{"formula": "HfZrSeO5", "sg": "#6", "case": "[010] axis strained uniaxially by -1%", "xc": "HSE06+D3", "computed band gap [eV]": 1.9}
{"formula": "Pb2Zn3SeTe4", "sg": "#107", "xc": "HSE06", "density of states within about 0.2 eV of the Fermi level [states/eV per atom]": 0.203}
{"formula": "Fe6In2N", "sg": "#123", "xc": "HLE17", "net moment [μB/atom]": 1.6}
{"formula": "LaYMgAl", "sg": "P4mm", "xc": "SCAN", "remark": "doubtful: it includes the strain energy of another functional's geometry", "energy of formation [eV/atom]": -0.3}
{"formula": "FeRh4CuGa2", "sg": "#123", "xc": "r2SCAN", "volume [Å³/atom]": 13}
{"formula": "ordered RbAlSe1.5S0.5", "sg": "#1", "xc": "r2SCAN", "volume [Å³/atom]": 31}
{"formula": "Ni2V2O7", "sg": "C2/c", "case": "on the lattice of Zn2V2O7", "xc": "r2SCAN", "mean distance to the nearest neighbour [Å]": 1.745, "mean distance from the Ni site to its 5 nearest neighbours [Å]": 1.996}
{"formula": "CCl3F3Sn", "sg": "#12", "xc": "r2SCAN+D3(BJ)", "density [g/cm³]": 2.591, "mean distance to the nearest neighbour [Å]": 1.811, "lattice constant a [Å]": 12.53, "lattice constant b [Å]": 9.082, "lattice constant c [Å]": 6.628, "β of the conventional cell [°]": 91.63}
{"formula": "Mn3Co2Pt3Ni4", "sg": "#10", "case": "[100], [010] shear strain component = +1.12%", "xc": "vdW-DF2", "density of states within about 0.4 eV of the Fermi level [states/eV per atom]": 1.202, "spin polarisation near the Fermi level [%]": 2.23, "largest spin moment on one atom [μB]": 3.260}
{"formula": "Ir7In", "sg": "#225", "xc": "LDA", "remark": "doubtful: it includes the strain energy of another functional's geometry", "energy of formation [eV/atom]": 0.1}
{"formula": "Mn2CoPb", "sg": "#216", "xc": "r2SCAN-L", "net moment [μB/atom]": 2.2}
{"formula": "Ga8N4P2SbAs", "sg": "Cm", "xc": "r2SCAN", "volume [Å³/atom]": 17}
{"formula": "Mo3Ru3Ga2", "sg": "R3m", "xc": "PET-MAD-S 1.6 (machine-learned potential)", "bulk modulus [GPa]": 245}
{"formula": "LiAlSiGeO6", "sg": "P2", "xc": "HSE06", "computed smallest direct gap [eV]": 6.459, "hole mass (harmonic mean over directions) [m_e]": 2.401}
{"formula": "LiAgAuTaTe4", "sg": "#16", "xc": "HSE06", "remark": "doubtful: it includes the strain energy of another functional's geometry", "energy of formation [eV/atom]": -0.5}
{"formula": "B4N3P", "sg": "#38", "xc": "r2SCAN", "energy of formation [eV/atom]": -0.6}
{"formula": "SnZn5Se2Te4", "sg": "#156", "xc": "r2SCAN", "density [g/cm³]": 5.382, "mean distance to the nearest neighbour [Å]": 2.603, "lattice constant a [Å]": 4.217, "lattice constant c [Å]": 22.31, "mean distance from the Sn site to its 4 nearest neighbours [Å]": 3.088}
{"formula": "LuGaF6", "sg": "R-3", "xc": "SevenNet-l3i5 (machine-learned potential)", "energy of formation [eV/atom]": -3.4}
{"formula": "ordered Sn0.6Ge0.1Si0.3", "sg": "#160", "case": "biaxially strained by +3% in the (0001) plane", "xc": "HSE06", "density of states within about 0.2 eV of the Fermi level [states/eV per atom]": 0.054}
{"formula": "Sn4SbAs2", "sg": "#1", "xc": "r2SCAN", "density of states within about 0.4 eV of the Fermi level [states/eV per atom]": 0.334}
{"formula": "CsCl-type iron rhodium", "experiment": "ordered moment = 3.1 μB (ordered, for Fe, ferromagnetic phase, approximate)", "xc": "vdW-DF-cx", "elastic constant C12 [GPa]": 173.0, "elastic constant C44 [GPa]": 110.0, "largest spin moment on one atom [μB]": 3.192, "Poisson's ratio (Hill average)": 0.330, "longitudinal speed of sound in a polycrystal [km/s]": 5.566, "transverse speed of sound in a polycrystal [km/s]": 2.803}
{"formula": "In2Al3N3P2", "sg": "#160", "xc": "SCAN", "density of states within about 0.2 eV of the Fermi level [states/eV per atom]": 0.071}
{"formula": "SrLaF5", "sg": "#123", "xc": "r2SCAN", "volume [Å³/atom]": 14}
{"formula": "HfZrVS6", "sg": "#8", "case": "ferromagnetic (110) planes stacked antiferromagnetically", "xc": "LDA", "computed band gap [eV]": 0.0}
{"formula": "MnFe8Ni3", "sg": "#47", "case": "under an applied pressure of 2.5 GPa", "xc": "PBEsol", "density of states within about 0.4 eV of the Fermi level [states/eV per atom]": 1.123, "spin polarisation near the Fermi level [%]": -29.80, "largest spin moment on one atom [μB]": 2.875}
{"formula": "CsPdO6Br", "sg": "P312", "case": "+0.75% biaxial strain in the (11-20) plane", "xc": "HSE06", "strain normal to the (11-20) plane [%]": -0.415}
{"formula": "ordered NaBr0.5I0.5", "sg": "#123", "xc": "r2SCAN", "energy of formation [eV/atom]": -1.7}
{"formula": "AuScSe2", "sg": "#156", "case": "at the lattice parameters of AgScSe2", "xc": "PBEsol+U", "hole mass (harmonic mean over directions) [m_e]": 0.253}
{"formula": "InBr", "sg": "Cmcm", "case": "-4.5% biaxial strain in the (010) plane", "experiment": "unstrained InBr (Cmcm): band gap = 2.13 eV (single crystal, 2 K, wavelength-modulated absorption)", "xc": "AM05", "computed band gap [eV]": 0.6}
{"formula": "Y3GaAl3P7", "sg": "#160", "xc": "PET-MAD-S 1.6 (machine-learned potential)", "volume [Å³/atom]": 25}
{"formula": "Nb2TiN3", "sg": "#71", "case": "biaxially strained by +3% in the (100) plane, cell otherwise fixed", "xc": "PBEsol", "density of states within about 0.2 eV of the Fermi level [states/eV per atom]": 0.463, "energy relative to the unstrained cell [meV/atom]": 38.88, "mean in-plane stress, positive in tension [GPa]": 19.42}
{"formula": "CsRbAs2O5", "sg": "#1", "xc": "PBEsol", "mean electron mass [m_e]": 1.14}